Calculated properties

crystal, space group, system, method, result, lab value
V₂ZnMgF₁₀, C2, -, PBEsol, volume 12.3 Å³ per atom, -
InScYN₃, Cmmm, -, SevenNet-0+D3(BJ) (machine-learned potential), volume 12.9 Å³ per atom, -
zincblende AlAs, F-43m, biaxially strained by -1.5% in the (001) plane, LDA, volume 22.3 Å³ per atom, unstrained AlAs (F-43m): volume 22.67 Å³/atom (diffraction)
Zn2Co3NiO8, R-3m, -, PBE+U, E_f -1.45 eV/atom, -